According to r2SCAN+D4, TiCaSiO5 in C2/c has a volume per atom of 11.4 Å³ per atom. In experiments on it, the volume is 12.44 Å³/atom (diffraction). According to rev-vdW-DF2, lacunar spinel Nb4GaS8 has a volume per atom of 19.2 Å³ per atom. In experiments on it, the volume is 19.14 Å³/atom (293 K, diffraction).